PBE run on YLuGa2O6 (space group I-42m, no. 121), at a pressure of 2.5 GPa finished: volume = 11.0 Å³/atom
SevenNet-l3i5 (machine-learned potential) run on ZrCrN2 (space group P-3m1, no. 164) (remark: not the ground state) finished: volume = 10.7 Å³/atom
PET-OMat-S (machine-learned potential) run on Sn2CO6 (space group C222, no. 21), at a pressure of 6 GPa finished: volume = 15.0 Å³/atom
PBE run on GeSi2O6 (space group C2, no. 5), uniaxially strained by -3% along [100] finished: volume = 13.4 Å³/atom
PBE run on Ge2InSbTe5 (space group Cm, no. 8) finished: volume = 32.6 Å³/atom
SevenNet-l3i5 (machine-learned potential) run on MgCdSe2 (space group P3m1) finished: volume = 28.5 Å³/atom
PBE run on KNaBiNbO6 (space group Pmmm) finished: volume = 13.8 Å³/atom
PBE+D3(BJ) run on germanium disulphide (space group P63/mmc, no. 194) finished: volume = 18.0 Å³/atom [measured: GeS2 (I-42d): volume 22.88 Å³/atom (diffraction)]
PBEsol run on LuNi5 (space group P6/mmm, no. 191) finished: volume = 12.7 Å³/atom [measured: volume 13.39 Å³/atom (diffraction)]
PET-OMat-S (machine-learned potential) run on NbCoSi2 (space group P4/mmm, no. 123) finished: volume = 13.4 Å³/atom
MACE-MPA-0 (machine-learned potential) run on Au10SnBi (space group C2), +1.6% uniaxial strain along [100] finished: volume = 19.5 Å³/atom
PBE run on Ga4AlP5 (space group Imm2), -1.2% biaxial strain in the (001) plane finished: volume = 20.6 Å³/atom
PBEsol run on Pb3SnRu2O9 (space group P4/mmm, no. 123), +1.5% biaxial strain parallel to (001) finished: volume = 12.9 Å³/atom
PET-OMat-S+D3(BJ) (machine-learned potential) run on tetragonal yttrium oxide chloride, +4.5% biaxial strain parallel to (110) finished: volume = 17.7 Å³/atom [measured: unstrained YOCl (P4/nmm): volume 16.75 Å³/atom (diffraction)]
PBE run on molybdenum monoarsenide (space group P63/mmc, no. 194) finished: volume = 16.4 Å³/atom
MACE-MPA-0 (machine-learned potential) run on BAlN2 (space group P3m1, no. 156) finished: volume = 8.2 Å³/atom
PET-OMAD-S (machine-learned potential) run on rutile-type iridium(IV) oxide finished: volume = 10.5 Å³/atom [measured: volume 10.68 Å³/atom (diffraction)]
PET-OMAD-S (machine-learned potential) run on SnSi2Ge3 (space group I-4m2) finished: volume = 23.4 Å³/atom
PBEsol run on L12 FeNi3 (space group Pm-3m, no. 221) finished: volume = 10.6 Å³/atom [measured: volume 11.14 Å³/atom (diffraction)]
SevenNet-0 (machine-learned potential) run on VWSi4 (space group C2/m, no. 12), uniaxially strained by +1% along [010] finished: volume = 13.3 Å³/atom
LDA run on Nb2SSe2Te (space group P3m1, no. 156) finished: volume = 21.1 Å³/atom
PBE run on Ti4GaAl3 (space group Pmmm), +1% biaxial strain in the (010) plane finished: volume = 16.3 Å³/atom
PET-OMat-S (machine-learned potential) run on MnAu2 (space group I4/mmm, no. 139), +0.8% biaxial strain parallel to (001) finished: volume = 17.0 Å³/atom
PET-OMat-S (machine-learned potential) run on ordered Sn1.5Ge0.5C (space group P3m1, no. 156), at a pressure of 2 GPa finished: volume = 19.8 Å³/atom
r2SCAN+rVV10 run on ordered GeSe0.75Te0.25 (space group Pm, no. 6), -3.6% biaxial strain parallel to (001) finished: volume = 23.6 Å³/atom
PBEsol run on Ti3V2Si3 (space group P63/mcm, no. 193), -3% biaxial strain parallel to (10-10) finished: volume = 13.4 Å³/atom
LDA run on B3 titanium(IV) carbide finished: volume = 12.5 Å³/atom [measured: TiC (Fm-3m): volume 10.13 Å³/atom (diffraction)]
PBE+D3(BJ) run on WHfS3Te (space group P3m1, no. 156) finished: volume = 20.9 Å³/atom
GFN1-xTB (tight binding) run on gallium monophosphide (space group R-3m, no. 166) finished: volume = 23.6 Å³/atom [measured: GaP (F-43m): volume 20.24 Å³/atom (diffraction)]
LDA run on ZnB2CSi (space group Pmn21, no. 31), at a pressure of 3 GPa finished: volume = 11.4 Å³/atom
PBEsol run on PdPtSi2 (space group P21/m, no. 11) finished: volume = 14.7 Å³/atom
SevenNet-0 (machine-learned potential) run on PbAgOF (space group P4/nmm) finished: volume = 16.3 Å³/atom